Computed values

When the (100) surface of CuSc16Ge7Se32 (space group P-43m) is calculated with r2SCAN meta-GGA, the E_surf is 0.34 J/m2. When triclinic ordered CuIn0.5Al0.5SeS (11-1) (space group P1) is calculated with r2SCAN+rVV10, the E_surf is 0.65 J/m2. We ran an optimally tuned hybrid (PBE-based, with a spin-orbit correction) on InAl4Sb5 (space group Imm2) and found that its calculated direct–fundamental bandgap difference (optimally tuned hybrid functional) is 0.23 eV. Measurements on Li (Im-3m) find a volume of 21.61 Å³/atom (293 K, diffraction). When body-centered cubic lithium is calculated with r2SCAN meta-GGA, the cell volume per atom is 21.0 Å³ per atom.